Computed values

CsZn4P3 (R-3m) was studied in DFT-PBEsol, where its theoretical smallest valence-to-conduction band gap at the same k-point equals 0.360 eV. La3Au2Pb4 (C2/m) was studied in DFT-HSE06, where its volume per atom equals 29.5 Å3/atom. Within DFT-HSE06, tetragonal scheelite bismuth orthovanadate (I4_1/a, tetragonal) is found to have a theoretical smallest valence-to-conduction band gap at the same k-point of 3.493 eV and a direction-averaged hole mass m_h (harmonic mean) of 1.102 mₑ. Within PET-MAD-S 1.6 (machine-learned potential), K2LiSb (Cmcm, orthorhombic) is found to have a volume per atom of 35.7 Å3/atom. Within revTPSS, FePdAs (P4/nmm, tetragonal) is found to have a near-Fermi-level density of states (DOS, window half-width ≈ 0.2 eV) of 0.796 states/eV per atom, a spin polarisation near the Fermi level of -24.05 % and a maximum local spin moment of 2.512 Bohr magnetons. RbAuTeSe2 (C2/c, monoclinic) was studied in DFT-r2SCAN, where its volume per atom equals 32.9 Å3/atom. Within MN12-SX, B1 gallium(III) arsenide is found to have a theoretical E_g of 0.00 eV. When GaAs (zincblende, F-43m) is measured, the band gap is 1.4 eV. Within MS1, BeCuGaSe3 (Cc, monoclinic) (remark: doubtful: it includes the strain energy of another functional's geometry) is found to have a formation enthalpy of -0.57 eV/atom. Within DFT-r2SCAN, Hf2RhCu3 (P4mm) is found to have a formation enthalpy of -0.38 eV/atom. Y3Co2In3 (P-62m, hexagonal) was studied in WC, where its near-Fermi-level density of states (DOS, window half-width ≈ 0.2 eV) equals 0.872 states/eV per atom. Within HSE12, LaOs2Zn2C (P4/mmm) is found to have a volume per atom of 15.9 Å3/atom. Within PBEsol+SOC, Cr4IrCoSi2 (P-4m2, tetragonal) (remark: doubtful) is found to have a near-Fermi-level density of states (DOS, window half-width ≈ 0.2 eV) of 0.810 states/eV per atom, a maximum local spin moment of 1.881 Bohr magnetons and a maximum on-site orbital magnetic moment (absolute value) of 0.067 Bohr magnetons. AgCu2Al (Pm) (+2.4% uniaxial strain along [010], other dimensions held) was studied in DFT-r2SCAN, where its near-Fermi-level density of states (DOS, window half-width ≈ 0.2 eV) equals 0.282 states/eV per atom and its uniaxial stress (tension positive) equals 4.125 GPa. Within PET-OMat-S (machine-learned potential), CuNi3S4 (P-43m) is found to have a lowest zone-center optical phonon frequency (negative if imaginary) of 100.4 cm^-1. MgZr3N (Pm-3m, cubic) was studied in AM05, where its near-Fermi-level density of states (DOS, window half-width ≈ 0.2 eV) equals 0.476 states/eV per atom. Within DFT (LDA), HfS3 (hafnium trisulfide) (P2_1/m, monoclinic) is found to have a direction-averaged hole mass m_h (harmonic mean) of 0.652 mₑ. Within N12, Mo3ReS6Te2 (Imm2, orthorhombic) (remark: doubtful: it includes the strain energy of another functional's geometry) is found to have a formation enthalpy of -0.60 eV/atom. MnFeCo3Pt3 (P4mm) was studied in DFT-PBEsol, where its formation enthalpy equals -0.08 eV/atom. Bi2Se3 (bismuth triselenide) (C2/m, monoclinic) (at a pressure of 3 GPa) was studied in r2SCAN+D3(BJ), where its volume per atom equals 26.3 Å3/atom. Experiment gives Bi2Se3 (R-3m) at ambient pressure a volume of 28.38 Å³/atom (diffraction). Within DFT-HSE06, Ni4Ge (P-1, triclinic) (fixed Pd4Ge cell) is found to have a near-Fermi-level density of states (DOS, window half-width ≈ 0.2 eV) of 0.658 states/eV per atom. Within DFT-HSE06, Mn3Co3Ni2 (Immm, orthorhombic) (+3% equibiaxial strain in (100), other strain components zero) is found to have a near-Fermi-level density of states (DOS, window half-width ≈ 0.2 eV) of 0.503 states/eV per atom, a spin polarisation near the Fermi level of -60.10 % and a maximum local spin moment of 3.681 Bohr magnetons. Within HISS, Lu4ZrAg5 (P4/mmm, tetragonal) (under +5.4% shear between [001] and [110]) is found to have a theoretical E_g of 0.00 eV. Within r2SCAN+D3(BJ), GeF4 (germanium(IV) fluoride) (I-43m, cubic) (at a pressure of 2 GPa) is found to have a median optical transition energy E_med of 14.28 eV. Within DFT (LDA), CaAt2 (calcium astatide) (P-3m1, trigonal) (under biaxial strain of +1% in the (0001) plane) is found to have an effective mass of electrons of 0.20 mₑ. Within DFT-HSE06, InS (indium monosulfide) (I4/mmm, tetragonal) (at a pressure of 0.5 GPa) is found to have a theoretical E_g of 0.70 eV. When InS (orthorhombic, Pnnm) at ambient pressure is measured, the band gap is 2.07 eV (4.2 K). Within SevenNet-l3i5 (machine-learned potential), ScAlSi2 (P-3m1, trigonal) is found to have a formation enthalpy of -0.36 eV/atom. Within DFT-PBEsol, Ag2CdSiS4 (Pmn21) is found to have an effective mass of electrons of 0.18 mₑ. Within DFT-r2SCAN, B6P2AsSb3 (P3m1, trigonal) is found to have a theoretical E_g of 0.19 eV. Within DFT-r2SCAN, In3AlP2Sb2 (Amm2) (-2% uniaxial strain along [100]) is found to have a lattice parameter a of 4.259 Å, a cell parameter along the b axis of 8.620 Å, a c of 12.40 Å, a mass density of 4.939 g/cm3, a mean nearest-neighbour (NN) spacing of 2.565 Å and a minimum first-shell distance around P of 2.442 Å. Within DFT-r2SCAN, YSc4GaN6 (P2/m, monoclinic) (+3% [100] uniaxial strain) is found to have a volume per atom of 12.0 Å3/atom. Within DFT-PBEsol, Ca2ScIn3O8 (Cm, monoclinic) is found to have an effective mass of electrons of 0.34 mₑ. Within DFT-PBEsol, TaWMo4CoIr (Pmm2, orthorhombic) is found to have a magnetic moment of 0.13 μ_B/atom.